Simulation summary

InGa5P3As3 [Cm] (-1.5% biaxial strain in the (001) plane) was studied in GGA-PBEsol, where its cell length a equals 14.51 Å, its b-axis lattice constant equals 3.905 Å, its lattice constant c equals 9.581 Å, its crystal density equals 4.964 g/cc, its mean nearest-neighbour (NN) spacing equals 2.387 Å and its minimum first-shell distance around P equals 2.332 Å.

In the lab, TiPbO3 (Pm-3m) shows a = 3.97 Å (cubic). In the lab, TiPbO3 (macedonite, tetragonal, P4mm) shows a density of 7.82 g/cm³ (natural mineral). Within GGA-PBEsol, cubic TiPbO₃ [Pm3̄m, #221] is found to have a cell length a of 3.921 Å, a crystal density of 8.346 g/cc and a mean nearest-neighbour (NN) spacing of 2.123 Å.

Within PBE+D3(BJ), Ga₂TeSe [R3m, #160] (biaxially strained by -2.25% in the (0001) plane) is found to have a cell length a of 3.849 Å, a lattice constant c of 24.66 Å, a crystal density of 5.448 g/cc, a mean nearest-neighbour (NN) spacing of 2.498 Å, a minimum first-shell distance around Se of 2.503 Å and a longest Se bond length in the first coordination shell of 2.503 Å.

Within GGA-PBE, NiFeMn [Cm, #8] is found to have a cell length a of 4.331 Å, a b-axis lattice constant of 2.501 Å, a lattice constant c of 6.097 Å, a crystal density of 8.522 g/cc, a mean nearest-neighbour (NN) spacing of 2.450 Å and a conventional unit cell angle β of 90.81 °.

Experiment gives unstrained K4ZnP2 (R-3m) a = 5.664 Å (single crystal, single-crystal X-ray diffraction). Within GGA-PBE, K4ZnP2 [R-3m] (-0.5% biaxial strain in the (0001) plane) is found to have a cell length a of 5.629 Å, a lattice constant c of 26.31 Å, a crystal density of 1.958 g/cc, a mean nearest-neighbour (NN) spacing of 2.844 Å, a minimum first-shell distance around Zn of 2.224 Å and a longest Zn bond length in the first coordination shell of 2.224 Å.

NbTaC₂ [R3̄m, #166] was studied in r²SCAN, where its cell length a equals 3.164 Å, its lattice constant c equals 31.00 Å, its crystal density equals 11.04 g/cc and its mean nearest-neighbour (NN) spacing equals 2.230 Å.

TiZrSn₂O₆ [P4/mmm, #123] (pressurized to 8 GPa) was studied in GGA-PBEsol, where its cell length a equals 3.984 Å, its lattice constant c equals 7.885 Å, its crystal density equals 6.271 g/cc, its mean nearest-neighbour (NN) spacing equals 2.103 Å, its minimum first-shell distance around Ti equals 1.873 Å and its longest Ti bond length in the first coordination shell equals 1.992 Å.

Within r²SCAN, Ru₉Mo [P6̄m2, #187] (biaxially strained by -0.5% in the (0001) plane) is found to have a cell length a of 2.702 Å, a lattice constant c of 21.52 Å, a crystal density of 12.28 g/cc, a mean nearest-neighbour (NN) spacing of 2.645 Å, a minimum first-shell distance around Ru of 2.631 Å and a longest Ru bond length in the first coordination shell of 2.727 Å.

Experimentally, TaKO3 (Pm-3m) has a = 3.989 Å (cubic perovskite) and a density of 7.022 g/cm³ (cubic perovskite, calculated from crystal structure). cubic perovskite TaKO₃ was studied in GGA-PBE, where its cell length a equals 4.029 Å, its crystal density equals 6.808 g/cc, its mean nearest-neighbour (NN) spacing equals 2.181 Å, its minimum first-shell distance around O equals 2.014 Å and its longest O bond length in the first coordination shell equals 2.014 Å.

Ni4SiGe3 [Pm] (-2.4% biaxial strain in the (100) plane) was studied in GGA-PBEsol, where its cell length a equals 5.408 Å, its b-axis lattice constant equals 3.350 Å, its lattice constant c equals 5.538 Å, its crystal density equals 7.956 g/cc, its mean nearest-neighbour (NN) spacing equals 2.307 Å and its minimum first-shell distance around Si equals 2.257 Å.

Within GGA-PBEsol, WZn₆TeN₈ [Pm, #6] (+2.4% [001] uniaxial strain) is found to have a cell length a of 5.313 Å, a b-axis lattice constant of 6.470 Å, a lattice constant c of 5.785 Å, a crystal density of 6.812 g/cc, a mean nearest-neighbour (NN) spacing of 1.961 Å and a minimum first-shell distance around N of 1.870 Å.

In the lab, Ni2MnGe (L2_1 Heusler, cubic, Fm-3m) at ambient pressure shows a = 5.822 Å (300 K, x-ray diffraction). L21 Ni₂MnGe (pressurized to 5 GPa) was studied in GGA-PBE, where its cell length a equals 5.751 Å, its crystal density equals 8.554 g/cc, its mean nearest-neighbour (NN) spacing equals 2.490 Å, its minimum first-shell distance around Ge equals 2.490 Å, its longest Ge bond length in the first coordination shell equals 2.490 Å and its dilatation ΔV/V equals -2.871 %.

Experiment gives Si (Fd-3m) a = 5.43 Å (diamond, 300 K) and a density of 2.33 g/cm³ (cubic, 298 K). Within GGA-PBE, c-Si is found to have a cell length a of 5.475 Å, a crystal density of 2.273 g/cc and a mean nearest-neighbour (NN) spacing of 2.371 Å.

Within GGA-PBE, SnSiO₄ [C2, #5] (biaxially strained by +1.5% in the (100) plane) is found to have a cell length a of 9.076 Å, a b-axis lattice constant of 5.350 Å, a lattice constant c of 9.315 Å, a crystal density of 3.096 g/cc, a mean nearest-neighbour (NN) spacing of 1.768 Å and a minimum first-shell distance around O of 1.625 Å.

Within r²SCAN, BiKO₂ [R3̄m, #166] is found to have a cell length a of 3.592 Å, a lattice constant c of 18.71 Å, a crystal density of 6.676 g/cc, a mean nearest-neighbour (NN) spacing of 2.518 Å, a minimum first-shell distance around K of 2.778 Å and a longest K bond length in the first coordination shell of 2.778 Å.

TiHf₂SiO₈ [I4̄m2, #119] (biaxially strained by +1% in the (001) plane) was studied in LDA, where its cell length a equals 6.684 Å, its lattice constant c equals 6.071 Å, its crystal density equals 6.869 g/cc, its mean nearest-neighbour (NN) spacing equals 1.777 Å, its minimum first-shell distance around Ti equals 1.778 Å and its longest Ti bond length in the first coordination shell equals 1.778 Å.

Within GGA-PBE, NiMnPtPdCo₂Fe₂ [R3m, #160] is found to have a cell length a of 2.701 Å, a lattice constant c of 49.35 Å, a crystal density of 10.30 g/cc, a mean nearest-neighbour (NN) spacing of 2.522 Å, a minimum first-shell distance around Pd of 2.671 Å and a longest Pd bond length in the first coordination shell of 2.716 Å.

Within r²SCAN, a sheet of CrSBr (-2.4% uniaxial strain in its plane, at right angles to a shortest lattice vector) is found to have a cell length a of 3.544 Å, a b-axis lattice constant of 4.638 Å, a mean nearest-neighbour (NN) spacing of 2.415 Å, a thickness d from the bottommost to the topmost atom of 5.644 Å, a minimum first-shell distance around Cr of 2.365 Å and a longest Cr bond length in the first coordination shell of 2.513 Å.

Cu₁₀ScSr [P6/mmm, #191] was studied in GGA-PBE, where its cell length a equals 5.083 Å, its lattice constant c equals 8.202 Å, its crystal density equals 6.949 g/cc, its mean nearest-neighbour (NN) spacing equals 2.574 Å, its minimum first-shell distance around Sr equals 2.935 Å and its longest Sr bond length in the first coordination shell equals 3.291 Å.

Ni₆FeMn [P4/mmm, #123] (+2% [001] uniaxial strain) was studied in LDA, where its cell length a equals 4.858 Å, its lattice constant c equals 3.524 Å, its crystal density equals 9.244 g/cc, its mean nearest-neighbour (NN) spacing equals 2.421 Å, its minimum first-shell distance around Ni equals 2.413 Å and its longest Ni bond length in the first coordination shell equals 2.469 Å.

Experiment gives Ti (P6/mmm) a = 4.598 Å. Experiment gives Ti (hexagonal, P63/mmc) a density of 4.54 g/cm³. Within LDA, Ti [P6/mmm] is found to have a cell length a of 4.451 Å, a lattice constant c of 2.770 Å, a crystal density of 5.016 g/cc, a mean nearest-neighbour (NN) spacing of 2.637 Å, a minimum first-shell distance around Ti of 2.570 Å and a longest Ti bond length in the first coordination shell of 2.919 Å.

Within r²SCAN, ZrHfO₄ [Cmmm, #65] is found to have a cell length a of 6.842 Å, a b-axis lattice constant of 6.858 Å, a lattice constant c of 3.233 Å, a crystal density of 7.306 g/cc and a mean nearest-neighbour (NN) spacing of 2.085 Å.

Within GGA-PBE, Mn₈Ta₄Tm [I4/mmm, #139] is found to have a cell length a of 8.885 Å and a lattice constant c of 4.782 Å.

When MgGeN2 (Pna21) is measured, the density is 4.41 g/cm³ (X-ray density, X-ray powder diffraction). Within GGA-PBEsol, MgGeN₂ [P3m1, #156] is found to have a cell length a of 3.209 Å, a lattice constant c of 5.369 Å, a crystal density of 4.333 g/cc, a mean nearest-neighbour (NN) spacing of 1.875 Å and a longest N bond length in the first coordination shell of 2.148 Å.